monoclinic CdSiPAs [Cc] was studied in HSE06 hybrid DFT, where its cell volume per atom equals 22.5 Å3/atom.
Within r²SCAN+D3(BJ), monoclinic Ga$_{2}$S$_{5}$ [C2/m] is found to have a cell volume per atom of 21.2 Å3/atom.
monoclinic TaNb$_{2}$Al$_{9}$ [C2/m] was studied in MACE-MPA-0 (machine-learned potential), where its cell volume per atom equals 15.4 Å3/atom.
Within EAM (force field), orthorhombic TiTaW$_{4}$ [Cmmm] is found to have a cell volume per atom of 16.4 Å3/atom.
monoclinic Zr$_{2}$Ti$_{3}$Si$_{4}$ [P2$_{1}$/c] was studied in r2SCAN meta-GGA, where its cell volume per atom equals 16.2 Å3/atom.
monoclinic vanadium monoboride [P2$_{1}$/m] was studied in PET-MAD-S 1.6 (machine-learned potential), where its cell volume per atom equals 9.0 Å3/atom. In experiments on VB (Cmcm), the volume is 9.43 Å³/atom (diffraction).
Within r2SCAN meta-GGA, tetragonal MgLuNO [P4/mmm] is found to have a cell volume per atom of 11.9 Å3/atom.
Within MEAM (force field), cubic PdAl [P2$_{1}$3] is found to have a cell volume per atom of 13.6 Å3/atom.
Within PET-OMAD-S (machine-learned potential), tetragonal LaPt$_{2}$Zn$_{2}$ [I4/mmm] is found to have a cell volume per atom of 19.1 Å3/atom.
Within MACE-MPA-0 (machine-learned potential), monoclinic Lu$_{4}$Te$_{3}$S$_{2}$O$_{2}$ [C2] is found to have a cell volume per atom of 23.7 Å3/atom.
orthorhombic B$_{8}$P$_{6}$SbAs [Amm2] was studied in DFT (PBEsol) (remark: doubtful: it relaxed to a cell whose proportions differ from the given one's by over 8%), where its cell volume per atom equals 12.5 Å3/atom.
rock-salt NaCl [Fm-3m] was studied in PET-OMat-S (machine-learned potential), where its cell volume per atom equals 23.1 Å3/atom. In the lab, it shows a volume of 22.19 Å³/atom (diffraction).
Within HSE12, RbNa2Au3BiSb [R3m] is found to have a cell volume per atom of 28.1 Å3/atom.
Within PET-OMat-S (machine-learned potential), hexagonal MoRu$_{2}$Co [P-6m2] is found to have a cell volume per atom of 13.6 Å3/atom.
Within DFT-LDA, monoclinic Ca$_{2}$Al$_{3}$Se$_{6}$ [C2/m] is found to have a cell volume per atom of 22.1 Å3/atom.
Within DFT (PBEsol), hexagonal Cs$_{4}$KNaAs$_{2}$ [P-6m2] is found to have a cell volume per atom of 40.5 Å3/atom.
orthorhombic CdAt$_{2}$ [Fdd2] was studied in HSE06 hybrid DFT, where its cell volume per atom equals 48.4 Å3/atom.
tetragonal AgBiSb$_{2}$Te$_{4}$ [I4/mmm] was studied in MACE-MPA-0 (machine-learned potential), where its cell volume per atom equals 31.2 Å3/atom.
tetragonal In$_{3}$P$_{2}$As [I-4m2] was studied in HSE06 hybrid DFT, where its cell volume per atom equals 26.6 Å3/atom.
rhombohedral Sc$_{4}$Ag$_{2}$InAl [R-3m] was studied in DFT (PBEsol), where its cell volume per atom equals 20.0 Å3/atom.
Within MACE-MPA-0 (machine-learned potential), cubic MgScGa [F-43m] is found to have a cell volume per atom of 22.8 Å3/atom.
Within MACE-MPA-0+D3(BJ) (machine-learned potential), monoclinic Sr$_{6}$TeSe$_{2}$I$_{6}$ [C2/m] is found to have a cell volume per atom of 38.7 Å3/atom.
monoclinic lithium monoarsenide [P2$_{1}$/c] was studied in PET-MAD-S 1.6 (machine-learned potential), where its cell volume per atom equals 18.0 Å3/atom. In the lab, it shows a volume of 18.01 Å³/atom (diffraction).
Cs2RuCl6 [Fm-3m] was studied in r2SCAN meta-GGA, where its cell volume per atom equals 30.2 Å3/atom.
SrZn2P2 [I4/mmm] was studied in HSE06 hybrid DFT, where its cell volume per atom equals 20.2 Å3/atom.
Within DFT (PBEsol), orthorhombic Ti$_{3}$AlO [Cmcm] is found to have a cell volume per atom of 13.5 Å3/atom.
Within MS-PBEl, IrIn2 [Fm-3m] is found to have a cell volume per atom of 21.3 Å3/atom.
monoclinic indium tribromide [C2/m] was studied in r²SCAN+D3(BJ), where its cell volume per atom equals 31.3 Å3/atom. Experiment gives InBr3 (C2/m) a volume of 30.33 Å³/atom (diffraction).
Within SevenNet-0+D3(BJ) (machine-learned potential), monoclinic MgZnGeO$_{4}$ [Cm] is found to have a cell volume per atom of 12.0 Å3/atom.
cubic Mo$_{4}$Cr$_{3}$WMn$_{4}$Al$_{4}$ [P-43m] was studied in DFT-LDA, where its cell volume per atom equals 12.7 Å3/atom.
Within DFT (PBEsol), rhombohedral Mg$_{4}$Pt$_{2}$PdAg [R-3m] is found to have a cell volume per atom of 15.9 Å3/atom.
tetragonal CrIr$_{5}$ [P4/mmm] was studied in PET-OMat-S (machine-learned potential), where its cell volume per atom equals 14.1 Å3/atom.